r²SCAN predicts that CuZn7Be7InS16 [R3m] has a calculated SOC-corrected band gap of 1.22 eV.

r²SCAN predicts that Pt<sub>2</sub>GaGe [Pmc2<sub>1</sub>] (species: O2) has an energy released on O<sub>2</sub> uptake of 5.35 eV per molecule and a first-step gravimetric O<sub>2</sub> capacity of 4.5 %.

HSEsol predicts that rock-salt magnesium sulphide [Fm-3m] has a volume per atom of 17.2 A^3/atom. When it is measured, the volume is 17.61 Å³/atom (diffraction).

r²SCAN predicts that Sc<sub>2</sub>O<sub>2</sub>S (scandium oxysulphide) [P2<sub>1</sub>/m] has a volume per atom of 14.7 A^3/atom. When Sc2O2S (P63/mmc) is measured, the volume is 13.43 Å³/atom (diffraction).

r²SCANh predicts that Hf15Ti7WMoO48 [Cmm2] has an E<sub>f</sub> of -3.49 eV/atom.

r²SCAN predicts that Sc<sub>6</sub>Mg<sub>2</sub>B<sub>8</sub>F [P3m1] has a bulk modulus B of 114 GPa.

r²SCAN predicts that a (111)-oriented surface of Co<sub>3</sub>NiPd<sub>2</sub> [Pm] has a surface formation energy of 1.98 J m⁻².

r²SCAN gives a (21-30)-oriented surface of Zr<sub>2</sub>GaN [P6<sub>3</sub>/mmc] a surface formation energy of 1.79 J m⁻².